| formula | space group | method | cell volume per atom [A^3/atom] | measured |
|---|---|---|---|---|
| SnGe₃ | R3m, #160 | LDA | 25 | - |
| Sn7Ge | P-43m | GFN1-xTB (tight binding) | 33 | - |
| Janus PtSSe | P3m1 | rev-vdW-DF2 | 20 | - |
| MgAuF₃ | Pm3̄m, #221 | PBEsol | 12 | - |
| zirconium diselenide | P2₁/c, #14 | MACE-MPA-0 (machine-learned potential) | 23 | - |
| Li3Ga2 | R-3m | r2SCAN+D3(BJ) | 15 | volume 15.30 Å³/atom (diffraction) |
| Ti₂SiGe₃ | P2/c, #13 | PBEsol | 15 | - |
| Bi₂InSbTe₃Se₃ | Cm, #8 | PET-OMat-S+D3(BJ) (machine-learned potential) | 30 | - |